Calculated properties

LDA run on Ti2TaAg3 in P4/mmm finished: volume = 16.0 Å³/atom
optB86b-vdW run on hexagonal diamond Si in P6_3/mmc finished: volume = 20.3 Å³/atom; vs measured: Si (Fd-3m): volume 20.02 Å³/atom (diffraction)
Stillinger-Weber (force field) run on ordered Cd0.2Zn0.8Se in R3m, ε_biax = -1% in the (0001) plane finished: volume = 23.4 Å³/atom
MACE-MPA-0 (machine-learned potential) run on MgCu2SiO4 in P-3m1 finished: volume = 10.9 Å³/atom
LDA run on ordered Sn0.5Si0.5O2 in I4_1md finished: volume = 9.8 Å³/atom
GGA-PBEsol run on SnSi7C4Ge4 in P3m1, ε_biax = -1.6% in the (0001) plane finished: volume = 15.6 Å³/atom
r2SCAN+D3(BJ) run on ordered InP0.5Sb0.5 in R3m, under an applied pressure of 8 GPa finished: volume = 26.7 Å³/atom
LDA run on bcc Rb finished: volume = 77.8 Å³/atom; vs measured: volume 88.14 Å³/atom (77 K, diffraction)
GGA-PBEsol run on NiAs-type MoN, ε_biax = -0.5% in the (0001) plane finished: volume = 9.7 Å³/atom; vs measured: unstrained MoN (P63mc): volume 10.01 Å³/atom (diffraction)
rev-vdW-DF2 run on ordered Cd0.5Zn0.5Te in P-4m2 finished: volume = 32.7 Å³/atom
GGA-PBEsol run on TiIrNi2Si4 in Pm finished: volume = 12.7 Å³/atom
PET-MAD-S 1.6 (machine-learned potential) run on TiNbAlC in P-3m1, ε_biax = -0.75% in the (0001) plane finished: volume = 14.1 Å³/atom
SevenNet-0 (machine-learned potential) run on Pd3Ni3GeSi2 in P-6, ε_biax = -2% in the (0001) plane finished: volume = 12.9 Å³/atom
GGA-PBEsol run on LaGaSb2 in C222_1 finished: volume = 26.8 Å³/atom
GGA-PBEsol run on ordered In0.5Al1.5O3 in Cm, ε_biax = +1.6% in the (001) plane finished: volume = 10.2 Å³/atom
rVV10 run on Ge2Sb4SeTe7 in Cm, -2.4% uniaxial strain along [010] finished: volume = 31.8 Å³/atom